Simulation summary

At the PET-OMat-S (machine-learned potential) level, InGa3Al2N6 (space group Cm, #8) ((010)-plane biaxial strain: +3%) shows a strain energy per atom of 22.83 meV/atom and an average in-plane stress (tensile positive) of 9.882 GPa.
At the GGA-PBE level, In3Ga2AlSb6 (space group Cm, #8) shows an average Sb-site bond length (4 nearest neighbors) of 2.784 Å.
At the DFT-LDA level, HfTiSi2 (space group P2_1/m, #11) (-1% uniaxial strain parallel to [010]) shows a d_max from Hf to its first coordination shell of 2.804 Å and an average strain perpendicular to the loading direction of 0.305 %.
According to r²SCAN, Mg2GeSiN4 (space group Pc, #7) has a mean atomic volume of 11.2 Å3/atom.
According to DFT-LDA, Sr2ZnWO6 (space group P21/c) (+2% biaxial strain in the (001) plane) has an average in-plane stress (tensile positive) of 3.978 GPa.
At the PET-MAD-S 1.6 (machine-learned potential) level, Na2In2GeS6 (space group Cc, #9) (-0.8% uniaxial strain parallel to [001]) shows a strain energy per atom of 0.203 meV/atom and an applied uniaxial stress (σ > 0 for tension) of -0.312 GPa.
At the DFT-LDA level, HfCrN2 (space group P-6m2) shows a formation enthalpy of -1.15 eV per atom.
At the GGA-PBEsol level, GeNiSi (space group F-43m) (+2% biaxial strain in the (001) plane, other dimensions held) shows a mean NN distance of 2.430 Å, a shortest center-to-vertex distance in the Ge coordination polyhedron of 2.430 Å and a d_max from Ge to its first coordination shell of 2.430 Å.
According to GGA-PBEsol, SnGe3 (space group P-4m2, #115) (+2% uniaxial strain parallel to [110]) has an electronic density of states near the Fermi level (within about 0.2 eV) of 0.061 states/eV per atom, a strain energy per atom of 2.172 meV/atom and an applied uniaxial stress (σ > 0 for tension) of 1.425 GPa.
At the GGA-PBEsol level, HfN (space group Fm-3m, #225) (using the TiN cell parameters) (remark: without LO-TO splitting) shows a maximum zone-center phonon frequency (no LO-TO splitting) of 715 1/cm.
According to DFT-LDA, GaAlN2 (space group P3m1) (+1% biaxial strain in the (0001) plane, other dimensions held) has a calculated E_gap of 2.86 eV.
As measured, Ca3WO6 (P21/c) has a volume of 12.91 Å³/atom (diffraction). According to GGA-PBEsol, Ca3WO6 (space group R-3, #148) has a mean atomic volume of 13.8 Å3/atom.